DFT results

K₂B₆H₆ (Fm3̄m) by r2SCAN → rate of change of the band gap with pressure -47.8 meV/GPa, theoretical slope of Eg versus the natural logarithm of volume 0.86 eV, theoretical V(∂Eg^dir/∂V) 0.85 eV, bulk modulus (K) 18.0 GPa
C₁₄H₁₂N₂O₄Pb (P1̄) by r2SCAN+rVV10 → rate of change of the band gap with pressure -65.1 meV/GPa, theoretical slope of Eg versus the natural logarithm of volume 0.99 eV, theoretical V(∂Eg^dir/∂V) 1.06 eV, bulk modulus (K) 15.2 GPa
Y₂P₄O₁₃ (C222₁) by r2SCAN → rate of change of the band gap with pressure 54.3 meV/GPa, theoretical slope of Eg versus the natural logarithm of volume -4.10 eV, theoretical V(∂Eg^dir/∂V) -4.10 eV, bulk modulus (K) 75.5 GPa
SrZnPdF₆ (P312) by r2SCAN → rate of change of the band gap with pressure -3.7 meV/GPa, theoretical slope of Eg versus the natural logarithm of volume 0.25 eV, theoretical V(∂Eg^dir/∂V) -0.95 eV, volume dependence of the magnetic moment, ∂ln m/∂ln V 0.00, bulk modulus (K) 68.7 GPa
K₂AuP (Cmcm) by r2SCAN+rVV10 → rate of change of the band gap with pressure -19.5 meV/GPa, theoretical slope of Eg versus the natural logarithm of volume 0.51 eV, theoretical V(∂Eg^dir/∂V) 0.51 eV, bulk modulus (K) 26.2 GPa
SrZr₃O₄F₆ (Fm3̄m) by r2SCAN → rate of change of the band gap with pressure 10.4 meV/GPa, theoretical slope of Eg versus the natural logarithm of volume -1.78 eV, theoretical V(∂Eg^dir/∂V) -1.88 eV, bulk modulus (K) 170 GPa
6H-perovskite Ba₃CaSb₂O₉ by r2SCAN → rate of change of the band gap with pressure 68.8 meV/GPa, theoretical slope of Eg versus the natural logarithm of volume -7.01 eV, theoretical V(∂Eg^dir/∂V) -7.01 eV, bulk modulus (K) 102 GPa
AgBS₂ (I4̄2d) by r2SCAN → rate of change of the band gap with pressure -32.4 meV/GPa, theoretical slope of Eg versus the natural logarithm of volume 3.15 eV, theoretical V(∂Eg^dir/∂V) 3.51 eV, bulk modulus (K) 97.4 GPa
BaAgBSe₃ (C2/m) by r2SCAN+rVV10 → rate of change of the band gap with pressure -66.1 meV/GPa, theoretical slope of Eg versus the natural logarithm of volume 2.20 eV, theoretical V(∂Eg^dir/∂V) 1.90 eV, bulk modulus (K) 33.2 GPa
CaInF₅ (C2/c) by r2SCAN → rate of change of the band gap with pressure 60.0 meV/GPa, theoretical slope of Eg versus the natural logarithm of volume -4.31 eV, theoretical V(∂Eg^dir/∂V) -4.31 eV, bulk modulus (K) 71.8 GPa
EuSi2O2N2 (P1) by r2SCAN → rate of change of the band gap with pressure 6.3 meV/GPa, theoretical slope of Eg versus the natural logarithm of volume -0.72 eV, theoretical V(∂Eg^dir/∂V) -0.79 eV, volume dependence of the magnetic moment, ∂ln m/∂ln V 0.01, bulk modulus (K) 115 GPa
Ba₄BiSbO (I4mm) by r2SCAN+rVV10 → rate of change of the band gap with pressure -49.4 meV/GPa, theoretical slope of Eg versus the natural logarithm of volume 1.73 eV, theoretical V(∂Eg^dir/∂V) 1.73 eV, bulk modulus (K) 35.0 GPa
Sr₃MnTi₂O₉ (P3̄m1) by r2SCAN+U → rate of change of the band gap with pressure 38.1 meV/GPa, theoretical slope of Eg versus the natural logarithm of volume -7.18 eV, theoretical V(∂Eg^dir/∂V) -7.14 eV, volume dependence of the magnetic moment, ∂ln m/∂ln V 0.49, bulk modulus (K) 188 GPa
Sm2Ti2O7 (Fd-3m) by r2SCAN (remark: 4f levels left out) → rate of change of the band gap with pressure 14.8 meV/GPa, theoretical slope of Eg versus the natural logarithm of volume -3.01 eV, theoretical V(∂Eg^dir/∂V) -2.46 eV, bulk modulus (K) 202 GPa; vs measured: bulk modulus 185.4 GPa (pyrochlore, single crystal, single-crystal high-pressure XRD)
Ca3Al3NbSi2O14 (P321) by r2SCAN → rate of change of the band gap with pressure 14.2 meV/GPa, theoretical slope of Eg versus the natural logarithm of volume -1.58 eV, theoretical V(∂Eg^dir/∂V) -1.26 eV, bulk modulus (K) 111 GPa
CsVO₂(SeO₃) (P2₁) by r2SCAN → rate of change of the band gap with pressure 10.1 meV/GPa, theoretical slope of Eg versus the natural logarithm of volume -0.27 eV, theoretical V(∂Eg^dir/∂V) -0.15 eV, bulk modulus (K) 26.9 GPa